Computed values

DFT (PBE) predicts that ScTlSe2 (R-3m, #166) (-1.2% uniaxial strain along [0001]) has a mean atomic volume of 26.6 Å³/atom.
DFT (PBE) gives cubic MgZrF6 a mean atomic volume of 16.3 Å³/atom.
DFT (r2SCAN) gives Sn3Ge3P5N3 (P-6, #174) a mean atomic volume of 20.4 Å³/atom.
As measured, unstrained InP (F-43m) has a volume of 25.03 Å³/atom (diffraction). rev-vdW-DF2 predicts that zincblende InP (+2% biaxial strain in the (001) plane) has a mean atomic volume of 26.5 Å³/atom.